Computed values

HSE06 predicts that Hg2CdSeS2 (Imm2) has a cell volume per atom of 26.9 Å³/atom.
r2SCAN+rVV10 gives Ba6CsIr3O18Ru2 (C2/m) a cell volume per atom of 15.7 Å³/atom.
r2SCAN predicts that Zr3In2N2 (P-3m1) has a cell volume per atom of 17.1 Å³/atom.
r2SCAN predicts that CsGe3Sn2 (C2/m) has a cell volume per atom of 28.4 Å³/atom.
r2SCAN gives GeMo2N (P63/mmc) a cell volume per atom of 12.8 Å³/atom.
r2SCAN+rVV10 gives CsF4Tl3 (P4/nmm) a cell volume per atom of 22.2 Å³/atom.
r2SCAN predicts that Ba4Ge13La3 (Cmcm) has a cell volume per atom of 26.7 Å³/atom.
r2SCAN+U predicts that GeO32VW7Y7 (P1) has a cell volume per atom of 12.3 Å³/atom.
r2SCAN+D4 gives O15S2Te2W (Cc) a cell volume per atom of 12.8 Å³/atom.
Experiment gives OZn (P63mc) a volume of 11.90 Å³/atom (298 K, diffraction). r2SCAN predicts that OZn (Cmmm) has a cell volume per atom of 11.0 Å³/atom.
r2SCAN+U gives Cu3KNi3O28P8Sc (P2) a cell volume per atom of 11.1 Å³/atom.
r2SCAN predicts that ordered Hg0.5Cd0.5In3Ge3SbO14 (R-3m) has a cell volume per atom of 11.0 Å³/atom.
r2SCAN+rVV10 gives GeTe2 (P63mc) a cell volume per atom of 27.2 Å³/atom.
r2SCAN predicts that OSnTa7 (I-4m2) has a cell volume per atom of 16.9 Å³/atom.
r2SCAN+D4 gives Te3Y (Cmcm) a cell volume per atom of 30.2 Å³/atom.
r2SCAN gives BaO6Rh3 (Cmcm) a cell volume per atom of 14.8 Å³/atom.